DFT results

With r²SCAN+rVV10, we obtain for Ca₂Mn₂N (space group P4/mmm) (-1% (001) biaxial strain) (remark: doubtful: differences from other cells or methods may come from unequal k-meshes, smearings or other settings) a highest spin moment of any atom of 4.165 Bohr magnetons.
Calculations on AgFeSi₂O₆ (space group C2/c) with r2SCAN yield a highest spin moment of any atom of 4.180 Bohr magnetons.
With LDA, we obtain for manganese iodide (space group C2/m) a highest spin moment of any atom of 4.165 Bohr magnetons. As measured, MnI2 (trigonal, P-3m1) has an ordered moment of 4.6 μB (for Mn, 1.3 K).
With PBE, we obtain for BaNi₂PAs (space group P4mm) (antiferromagnetic order between adjacent (110) planes) a highest spin moment of any atom of 0.005 Bohr magnetons and an E − E(FM start) of 9.44 meV per Ni atom.
With r2SCAN, we obtain for KMgVF₆ (space group Imma) a highest spin moment of any atom of 1.860 Bohr magnetons.
With HSE06, we obtain for vanadyl molybdate (space group P4/n) (-1.2% (001) biaxial strain) a highest spin moment of any atom of 1.000 Bohr magnetons. In experiments on unstrained VMoO5 (P4/n), the ordered moment is 0.41 μB (for V, 2 K, neutron powder diffraction).
With PBE, we obtain for Hf9Re3FeSb (space group P63/mmc) a highest spin moment of any atom of 1.010 Bohr magnetons.
Calculations on VNCl (space group Cmmm) (at p = 2 GPa) with HSE06 yield a highest spin moment of any atom of 1.176 Bohr magnetons.
Calculations on CsCoZn₃F₉ (space group P6̄c2) with PBE+U yield a highest spin moment of any atom of 2.800 Bohr magnetons.
With r2SCAN, we obtain for Ag3Co3CrO8 (space group R-3m) a highest spin moment of any atom of 2.420 Bohr magnetons.
Calculations on SrMnBi2 (space group I-4m2) (+1.5% uniaxial strain along [110]) with PBEsol yield a highest spin moment of any atom of 3.724 Bohr magnetons, an elastic strain energy of 1.534 meV per atom and a uniaxial stress (+ tensile, − compressive) of 1.188 GPa. In experiments on unstrained SrMnBi2 (I4/mmm), the ordered moment is 3.75 μB (single crystal, for Mn, 10 K, single-crystal neutron diffraction).
Calculations on half-Heusler LuNiBi (space group F-43m) (on the lattice of MgNiBi) with PW91 yield a highest spin moment of any atom of 0.000 Bohr magnetons.